First-principles data

Task: estimate the r²SCAN+SOC result for WSi3C4(11-20) surface [P3m1, no. 156] (t_film = 7.8 Å).
Answer: calculated energy gap 0.00 eV

Task: estimate the PBEsol result for IrSn2(111) surface [Fm-3m, no. 225] (t_film = 3.7 Å).
Answer: calculated energy gap 0.00 eV
In experiments on bulk IrSn2 (Fm-3m), the band gap is 0 eV (a metal, no gap).

Task: estimate the PBE+D3 result for InAlN2 [P3m1, no. 156].
Answer: calculated energy gap 0.94 eV
As measured, Al0.5In0.5N (alloy, wurtzite, P63mc) has an optical gap of 2.56 eV (film, sputtered on sapphire, degenerate n-type 10^20-10^21 cm-3, Burstein-Moss shifted).

Q: What does optB88-vdW give for SnSi2CGe2(100) surface [Imm2, no. 44] (t_film = 5.4 Å)?
A: The calculated energy gap is 0.00 eV.

Q: What does HSE06+D3(BJ)-ATM give for wurtzite AlN [P63mc]?
A: The calculated energy gap is 5.54 eV.
As measured, it has a band gap of 6.02 eV.

Q: What does r²SCAN+D3(BJ) give for BaSrTi2O6 [Cm]?
A: The calculated energy gap is 2.37 eV.
Experiment gives Ba0.5Sr0.5TiO3 (alloy, Pm-3m) an optical gap of 3.2 eV (film, spin-coated at 8000 rpm on Si(100), annealed 850 C, reflectance Tauc plot).

Q: What does vdW-DF-cx give for a freestanding sheet of MoSeTe [P-3m1, no. 164] (3-layer)?
A: The calculated energy gap is 0.51 eV.

Q: What does HSE06@PBE give for a freestanding sheet of Janus SnSSe [P3m1, no. 156] (2-layer)?
A: The calculated energy gap is 1.45 eV.
In the lab, SnSSe (alloy, P-3m1) shows a band gap of 1.59 eV (nanostructure, diffuse reflectance).

Q: What does r²SCAN give for MoGeO4(010) surface [Cmmm, no. 65] (t_film = 10.1 Å) (remark: not the ground state)?
A: The calculated energy gap is 0.00 eV.

Task: estimate the r²SCAN result for DyPtBi [F-43m].
Answer: calculated energy gap 0.00 eV

Task: estimate the HSE06@PBE result for SiGe(100) surface [Pmma, no. 51] (H-passivated thin film, t = 4.0 Å).
Answer: calculated energy gap 2.84 eV
Experimentally, Si0.5Ge0.5 (alloy, amorphous) has an optical gap of 1.45 eV (film, hydrogenated a-Si,Ge:H, about 50 at.% Ge, glow discharge, Tauc plot).

Q: What does PBEsol give for In4Al2N4AsP [Cm, no. 8]?
A: The calculated energy gap is 0.00 eV.

Task: estimate the WC result for CsTlClI [P4mm, no. 99].
Answer: calculated energy gap 2.64 eV

Q: What does HSE06@PBE give for a freestanding sheet of HfSn2SSe5 [Cm, no. 8] (2-layer)?
A: The calculated energy gap is 0.92 eV.

Task: estimate the PBE result for ZrTaB2(10-10) surface [R-3m, no. 166] (t_film = 4.8 Å).
Answer: calculated energy gap 0.00 eV

Q: What does HSE06@PBE give for Sr3GaN3(0001) surface [P6_3/m, no. 176] (t_film = 13.4 Å)?
A: The calculated energy gap is 1.58 eV.